DFT results

| Formula | Symmetry | Case | Method | Remark | Result | experiment |
|---|---|---|---|---|---|---|
| Pd2SnP | Pnma | - | hybrid DFT (HSE06) | doubtful: it includes the strain energy of another functional's geometry | energy of formation -0.54 eV/atom | - |
| Ga₂Te₅ | I4/m | Cd at the Te position (4-fold site), 1 in every 20 substituted | hybrid DFT (HSE06) | - | calculated widest gap near the Fermi level 1.574 eV; calculated gap between filled and empty levels 1.574 eV | Ga2Te5 (I4/m): smallest direct gap = 1.36 eV (film, optical absorption corrected for scattering) |
| Mn₂Fe₂Co | Cm | - | MACE-MPA-0 (machine-learned potential) | - | volume 10.7 Å³/atom | - |
| ScRhPtSn(1 0 0) slab | I4̄m2 | 6.3-Å-thick slab | PET-MAD-S 1.6 (machine-learned potential) | - | surface energy 1.37 J/m2 | - |
| A15 Nb₃Al | - | - | DFT (r2SCAN) | - | density of states within about 0.4 eV of the Fermi level 1.206 states/eV per atom | - |
| TiPd₄(0 0 1) slab | I4/m | 7.7-Å-thick slab | r²SCAN+SOC | - | work function 4.66 eV | - |
| CoNi₂Cu₃ | Pm | - | DFT-PBEsol | - | lattice constant a 4.292 Å; lattice constant b 2.476 Å; lattice constant c 6.107 Å; density 9.389 g/cm³; mean distance to the nearest neighbour 2.447 Å; mean distance from Co to its 12 nearest neighbours 2.475 Å | - |
| La2AsSe | P4/mmm | (110) surface, 12.1 Å film | DFT-PBEsol | doubtful | density of states within about 0.2 eV of the Fermi level 0.329 states/eV per atom | - |